At the LDA level, perovskite KCoF3 (remark: in its own antiferromagnetic order) shows a total magnetic moment per atom of 0.00 μB per atom. At the r2SCAN+D4 level, tetragonal OsO2 [#136] shows a total magnetic moment per atom of 0.00 μB per atom. At the r2SCAN+D3 level, cubic Ru2MnGe [#225] (remark: in its own antiferromagnetic order) shows a total magnetic moment per atom of 0.00 μB per atom. Experiment gives EuIn2As2 (P63/mmc) a saturation moment per atom of 1.4 μB (hexagonal, single crystal, in a saturating field, 5 K, SQUID magnetisation). At the r2SCAN level, EuIn2As2 [P63/mmc] shows a total magnetic moment per atom of 1.40 μB per atom. At the AM05 level, NaCl-type UN shows a total magnetic moment per atom of 0.47 μB per atom. At the vdW-DF2 level, cubic GdB6 [#221] (remark: in its own antiferromagnetic order) shows a total magnetic moment per atom of 0.00 μB per atom. When HgCr2Se4 (Fd-3m) is measured, the saturation moment per atom is 0.8 μB (spinel). According to PBE0, spinel HgCr2Se4 has a total magnetic moment per atom of 0.86 μB per atom. At the HSEsol level, full-Heusler Ni2TiIn shows a total magnetic moment per atom of 0.00 μB per atom. In experiments on GdNi (Cmcm), the saturation moment per atom is 3.7 μB (bulk magnetization). At the LDA level, orthorhombic GdNi [#63] (remark: in its own antiferromagnetic order) shows a total magnetic moment per atom of 0.00 μB per atom. According to rVV10, Mn2Mo3O8 [P63mc] has a total magnetic moment per atom of 0.00 μB per atom. At the revPBE level, Sc5Pb3 [P63/mcm] shows a total magnetic moment per atom of 0.00 μB per atom. According to r2SCAN, GdPdBi [F-43m] (remark: in its own antiferromagnetic order) has a total magnetic moment per atom of 0.00 μB per atom.